Simulation summary

CdZn5S5Se [No. 156] by DFT-PBEsol (remark: without LO-TO splitting) -> highest zone-center phonon frequency 342 cm⁻¹
RbK3AuICl2 [No. 6] by MACE-MPA-0 (machine-learned potential) -> transverse speed of sound in a polycrystal 1.452 km/s, elastic Debye temperature 143.0 K
Cd6Te5Se [No. 8] by PET-MAD-S 1.6 (machine-learned potential) -> formation energy -0.60 eV per atom
L12 VPt3, -3% uniaxial strain along [001] by WC -> computed band gap 0.00 eV
Ag2POF5 [No. 44] by DFT-HSE06 (remark: doubtful) -> hole mass (harmonic mean over directions) 8.591 m_e
Ag3BiSe4 [C2/m] by HISS -> computed band gap 0.00 eV
B2 FeSi by HSE03 -> volume 10.0 Å³ per atom
B2 IrAl [Pm-3m], -2.25% uniaxial strain along [001], other dimensions held by PET-OMat-S (machine-learned potential) (remark: without LO-TO splitting) -> highest zone-center phonon frequency 295 cm⁻¹
Rb2HgO2 [No. 139], -2% biaxial strain in the (110) plane by DFT-PBEsol -> volume 23.4 Å³ per atom [measured: unstrained Rb2HgO2 (I4/mmm): volume = 24.39 Å³/atom (diffraction)]
MgZn2Cd3Se3Te3 [No. 8] by HSE12 (remark: doubtful: it includes the strain energy of another functional's geometry) -> energy of mixing from MgCdSeTe and ZnCdSeTe in the R3m structure -0.147 meV/atom
Ca2AuMg [No. 123] by DFT-HSE06 (remark: without LO-TO splitting) -> highest zone-center phonon frequency 249 cm⁻¹
FrRbAg2Te2 [No. 164], +3.38% shear strain between [11-20] and [1-100] by DFT-PBEsol -> computed band gap 0.29 eV